Sn2Si4GeC [Pm]; N12; V/N: 20.3 Å³/atom
AgPtSc [P4/nmm]; PBEsol; V/N: 17.4 Å³/atom
Ni3B (trinickel boride) [Cmcm]; SevenNet-l3i5 (machine-learned potential); V/N: 9.3 Å³/atom; vs measured: Ni3B (Pnma): volume 9.48 Å³/atom (293 K, diffraction)
AlLaGe2 [P-3m1]; HSE06; V/N: 23.0 Å³/atom
NiPd2Sb6 [P-31m]; r²SCAN; V/N: 23.2 Å³/atom
Hf2VSe2S4 [C2/m]; rVV10; V/N: 22.2 Å³/atom
Pd2PtNi7Ru2 [I4mm]; PET-OMat-S (machine-learned potential); V/N: 12.5 Å³/atom
SnAuU [P63/mmc]; PET-OMat-S (machine-learned potential); V/N: 22.3 Å³/atom
A15 GaNb3; HSE06; V/N: 17.1 Å³/atom; vs measured: volume 17.21 Å³/atom (diffraction)
Pd3PtTe2Se6 [P1]; r2SCAN+D3(BJ); V/N: 21.0 Å³/atom
Ni3Ti3Ge2Si [P-62m]; PBEsol; V/N: 13.2 Å³/atom
Be2CdSeS2 [Cc]; HSE06; V/N: 18.3 Å³/atom